First-principles data

Within DFT (PBEsol), Hg3 Mg1 S2 Se4 Zn2 [P1] is found to have a formation energy of -0.54 eV per atom. Within SevenNet-0 (machine-learned potential), Si4CGe3 [Amm2] is found to have a formation energy of 0.21 eV per atom. Within optB88-vdW, In2 La3 [I4/mmm] (remark: doubtful: it includes the strain energy of another functional's geometry) is found to have a formation energy of -0.38 eV per atom. Ba1 In1 Pd1 Zn1 [R3m] was studied in PET-OMAD-S (machine-learned potential), where its formation energy equals -0.45 eV per atom. Cs2HOCl [P21/m] was studied in DFT (PBEsol), where its formation energy equals -1.62 eV per atom. Within r2SCAN meta-GGA, SrLu2S2H4 [I4/mmm] is found to have a formation energy of -1.28 eV per atom. Within PET-OMat-S (machine-learned potential), TaRhPt [P63/mmc] is found to have a formation energy of -0.58 eV per atom. La2 O7 Zr2 [C2/m] was studied in DFT (PBEsol), where its formation energy equals -3.43 eV per atom. In experiments on La2 O7 Zr2 (Fd-3m), the formation enthalpy is -3.865 eV/atom (powder, 298 K, high-temperature oxide melt drop solution calorimetry). Within HSE06 hybrid DFT, Co1 Fe1 Rh1 Si1 [F4̄3m] is found to have a formation energy of -0.69 eV per atom. Al6 Cu2 Pt1 Rh3 [I4mm] was studied in DFT (PBEsol), where its formation energy equals -0.78 eV per atom. Within HSE06 hybrid DFT, Hg1 Na2 S2 [I4/mmm] is found to have a formation energy of -0.84 eV per atom. Au4 In1 Sn1 [Cmmm] was studied in PET-OMat-S (machine-learned potential), where its formation energy equals -0.14 eV per atom. Within r2SCAN meta-GGA, Pt3ZrS5Te3 [P3m1] (remark: doubtful: it includes the strain energy of another functional's geometry) is found to have a formation energy of -0.63 eV per atom. CoSn2 [I4/mcm] was studied in PET-OMat-S (machine-learned potential), where its formation energy equals -0.07 eV per atom. As1 Ga5 N3 P1 [Imm2] was studied in PET-OMAD-S (machine-learned potential), where its formation energy equals -0.31 eV per atom. α-Ga₄GeO₈ [C2/m] was studied in r2SCAN+rVV10, where its formation energy equals -2.08 eV per atom. Mg6 S8 Sn1 [Fm3̄m] was studied in DFT-LDA (remark: doubtful: it includes the strain energy of another functional's geometry), where its formation energy equals -1.38 eV per atom. Mg2Pb2SeTe3 [P-4m2] was studied in DFT-LDA, where its formation energy equals -0.45 eV per atom. Within r2SCAN meta-GGA, Br2 I4 In1 Na2 Sc1 [P1̄] is found to have a formation energy of -1.50 eV per atom. Within SevenNet-0 (machine-learned potential), Li1 Na1 S2 Zn1 [C2/c] is found to have a formation energy of -1.01 eV per atom. Within PET-OMat-S (machine-learned potential), Mg2Hg2ZnTe5 [R3m] is found to have a formation energy of -0.49 eV per atom. Cd2 O4 Si1 [I4̄2m] was studied in MACE-MPA-0+D3(BJ) (machine-learned potential), where its formation energy equals -1.99 eV per atom. Within r2SCAN meta-GGA, Ge2 Nb2 Ta1 Ti1 [P4mm] is found to have a formation energy of -0.45 eV per atom. Within WC, Ge2 Ta2 V1 Zr1 [I4mm] (remark: doubtful: it includes the strain energy of another functional's geometry) is found to have a formation energy of -0.37 eV per atom.